{"formula": "As6C6Mn2Ru", "sg": "P-31m, No. 162", "xc": "LDA", "remark": "doubtful: it includes the strain energy of another functional's geometry", "formation enthalpy [eV/atom]": 1.6}
{"formula": "MoTiSiGe3", "sg": "C2", "xc": "r2SCAN", "mean distance between the molybdenum site and the 14 closest atoms [Å]": 2.900}
{"formula": "ordered Mg0.5Cd0.5HOCl", "sg": "P3m1, No. 156", "xc": "HSE06", "calculated Eg^dir [eV]": 4.525}
{"formula": "ordered W0.5Mo0.5S2", "sg": "P-6m2, No. 187", "case": "-3% uniaxial strain along [11-20], other dimensions held", "xc": "r2SCAN+D3(BJ)", "lowest zone-centre optic mode frequency (negative when imaginary) [cm⁻¹]": 30.64}
{"formula": "LaCaNi4In2 intermetallic", "sg": "P-6m2, No. 187", "xc": "r2SCAN", "ρph(300 K) in the ab plane [μΩ·cm]": 17.31, "phonon contribution to the c-axis resistivity at room temperature [μΩ·cm]": 44.23, "λ": 0.411, "electron MFP at room temperature [nm]": 5.678}
{"formula": "HfNiBi intermetallic", "sg": "F-43m, No. 216", "case": "-1.5% biaxial strain in the (110) plane", "xc": "SevenNet-0 (machine-learned potential)", "volume per atom [Å³ per atom]": 20}
{"formula": "yttrium zirconium titanium phosphide YZrTi2P2", "sg": "I4mm, No. 107", "xc": "PBEsol", "density ρ [g/cc]": 5.475, "average distance from each atom to its closest neighbor [Å]": 2.658, "lattice parameter a [Å]": 3.740, "unit cell dimension c [Å]": 14.65, "mean distance between the yttrium site and the 5 closest atoms [Å]": 2.785}
{"formula": "Ag2CO3", "sg": "P21/m", "case": "at 10 GPa", "xc": "HSE06", "calculated Eg^dir [eV]": 2.840}
{"formula": "B2NP", "sg": "P3m1, No. 156", "xc": "PBEsol on HSE06 bands+SOC", "remark": "doubtful", "component of the hole mobility tensor normal to the strained plane at room temperature [cm²/Vs]": 504.8}
{"formula": "skippenite (Bi2Se2Te)", "xc": "GFN1-xTB (tight binding)", "volume per atom [Å³ per atom]": 27, "lab value": "volume = 29.43 Å³/atom (diffraction)"}
{"formula": "rubidium sodium gold oxide RbNa2AuO2", "sg": "Pnnm, No. 58", "xc": "PBEsol", "volume per atom [Å³ per atom]": 19, "lab value": "volume = 18.90 Å³/atom (diffraction)"}
{"formula": "tetragonal HfO2", "case": "+1.8% shear strain between [001] and [110]", "xc": "PBEsol", "lowest zone-centre optic mode frequency (negative when imaginary) [cm⁻¹]": 102.3}
{"formula": "LiNaO", "sg": "P4/nmm", "xc": "TPSS", "volume per atom [Å³ per atom]": 13}
{"formula": "indium bismuth sulfide InBiS2", "sg": "R3m, No. 160", "xc": "HSE06", "calculated Eg^dir [eV]": 1.230, "directionally averaged hole effective mass (harmonic mean) [mₑ]": 0.806}
{"formula": "hafnium telluride HfTe", "sg": "Pnma, No. 62", "xc": "SevenNet-l3i5 (machine-learned potential)", "formation enthalpy [eV/atom]": -0.7}
{"formula": "HfIn2Zn intermetallic", "sg": "I-4m2, No. 119", "xc": "HISS", "ΘD (elastic) [K]": 282.2}
{"formula": "Hf8In intermetallic", "sg": "I4/mmm, No. 139", "xc": "MACE-MPA-0 (machine-learned potential)", "formation enthalpy [eV/atom]": 0.0}
{"formula": "titanium niobium boride TiNb3B4", "sg": "Cm, No. 8", "xc": "HSE06", "density of electronic states g(E) within roughly 0.2 eV on either side of the Fermi level [states/eV per atom]": 0.190}
{"formula": "LaNNiSi", "sg": "P4/nmm, No. 129", "xc": "PBEsol", "remark": "without LO-TO splitting", "top zone-centre optical mode [cm⁻¹]": 745}
{"formula": "Br2ClIn2Rb", "sg": "I4/mmm, No. 139", "case": "on the lattice of KIn2ClBr2", "xc": "PBEsol", "remark": "without LO-TO splitting", "top zone-centre optical mode [cm⁻¹]": 133}
{"formula": "Al2Cs2P2S", "sg": "C2/m, No. 12", "xc": "SCAN", "electron effective mass m* [mₑ]": 0.41}
{"formula": "europium manganese cobalt phosphide EuMnCoP2", "sg": "I-4m2, No. 119", "xc": "PBEsol", "lowest zone-centre optic mode frequency (negative when imaginary) [cm⁻¹]": 133.5}
{"formula": "indium nickel antimonide InNiSb", "sg": "F-43m, No. 216", "xc": "rev-vdW-DF2", "volume per atom [Å³ per atom]": 20}
{"formula": "Y3PtNi2 intermetallic", "sg": "P4/mmm, No. 123", "xc": "r2SCAN", "remark": "without LO-TO splitting", "top zone-centre optical mode [cm⁻¹]": 189}
{"formula": "magnesium lithium tin selenide MgLi2SnSe4", "sg": "I-4, No. 82", "xc": "PBEsol+D3(BJ)", "electron effective mass m* [mₑ]": 0.28}
{"formula": "AsGa3P2", "sg": "P3m1, No. 156", "case": "on the lattice of Al3P2As", "xc": "PBEsol+D3(BJ)", "calculated energy band gap [eV]": 1.1}
{"formula": "ZnP2", "sg": "Pna21", "xc": "BEEF-vdW", "remark": "doubtful", "directionally averaged hole effective mass (harmonic mean) [mₑ]": 0.605, "lab value": "ZnP2 (P21/c): hole mass = 4.27 m_e (along a, exciton reflectivity and transmission spectra)"}
{"formula": "ordered Sr2Zn0.5Cd0.5Bi2", "sg": "Cm, No. 8", "case": "+1.2% biaxial strain in the (001) plane", "xc": "PBE0", "volume per atom [Å³ per atom]": 35}
{"formula": "SSeSi", "sg": "C2/m, No. 12", "case": "-1.5% biaxial strain in the (001) plane", "xc": "r2SCAN", "calculated energy band gap [eV]": 2.7}
{"formula": "Heusler Co2FeGa", "case": "+0.8% biaxial strain in the (001) plane", "xc": "optB86b-vdW", "volume per atom [Å³ per atom]": 11, "lab value": "unstrained Co2FeGa (Fm-3m): volume = 11.80 Å³/atom (diffraction)"}
{"formula": "AlB2-type NbB2", "sg": "P6/mmm", "case": "+1.6% biaxial strain in the (10-10) plane", "xc": "HSE06", "lowest zone-centre optic mode frequency (negative when imaginary) [cm⁻¹]": 395.8}
{"formula": "ordered PbS0.75Se0.75Te0.5", "sg": "P3m1, No. 156", "xc": "r2SCAN+rVV10", "volume per atom [Å³ per atom]": 28}